| crystal | symmetry | theory | result | observed |
|---|---|---|---|---|
| NbTa3Se8 | R-3m | HSEsol | N(E) within ~0.4 eV of E_F 0.415 states/eV per atom | - |
| Pd2NiNb3Ti6 | Cmmm | optB86b-vdW | N(E) within ~0.4 eV of E_F 1.067 states/eV per atom | - |
| NiPtAl4 | P2/m | LDA | N(E) within ~0.4 eV of E_F 0.347 states/eV per atom | - |
| fluorite-type yttrium dihydride | - | r²SCAN+SOC | N(E) within ~0.4 eV of E_F 0.215 states/eV per atom; intraband plasma frequency ω_p (isotropic average) 4.741 eV; direction-averaged resistivity scaling figure of merit (ρ_0λ) 15.10 10⁻¹⁶ Ω m² | YH2 (Fm-3m): plasma energy 4.45 eV (film, ellipsometry) |